Calculated properties

[r2SCAN, of the electrons alone, at long wavelengths] K2AuSb [Cmcm]: birefringence δ = 0.736, refractive index = 2.644
[r2SCAN, of the electrons alone, at long wavelengths] AgTaOCl4 [C2]: birefringence δ = 0.271, refractive index = 2.045
[r2SCAN, of the electrons alone, at long wavelengths] Rb2GeIBr3 [Cm]: birefringence δ = 0.393, refractive index = 2.169
[r2SCAN, of the electrons alone, at long wavelengths] rhombohedral bismuth triiodide: birefringence δ = 0.280, refractive index = 2.452 [observed: size of the birefringence = 0.22 (single crystal, at 1200 nm, 295 K, uniaxial negative), refractive index = 3.13 (single crystal, at 1000 nm)]
[r2SCAN, of the electrons alone] MgTlSb [P4/nmm]: birefringence δ = 0.450, refractive index = 4.355
[r2SCAN, of the electrons alone, at long wavelengths] BaMgHF3 [Cmc21]: birefringence δ = 0.040, refractive index = 1.594
[r2SCAN, of the electrons alone, at long wavelengths] ZnGeP2S6 [R3]: birefringence δ = 0.244, refractive index = 2.581
[r2SCAN, of the electrons alone, at long wavelengths] potassium pentaselenide [Cmcm]: birefringence δ = 0.356, refractive index = 2.889
[HSE06, of the electrons alone, at long wavelengths] Ta2Pd2GaAl [P-4m2]: birefringence δ = 0.013, refractive index = 4.750
[r2SCAN, of the electrons alone, at long wavelengths] Sn2SiS4 [P21]: birefringence δ = 0.233, refractive index = 2.735
[r2SCAN, of the electrons alone, at long wavelengths] ordered Na0.5Li1.5ZnCl4 [P1]: birefringence δ = 0.014, refractive index = 1.587
[r2SCAN, of the electrons alone, at long wavelengths] BaGeP2S6 [Pc]: birefringence δ = 0.299, refractive index = 2.301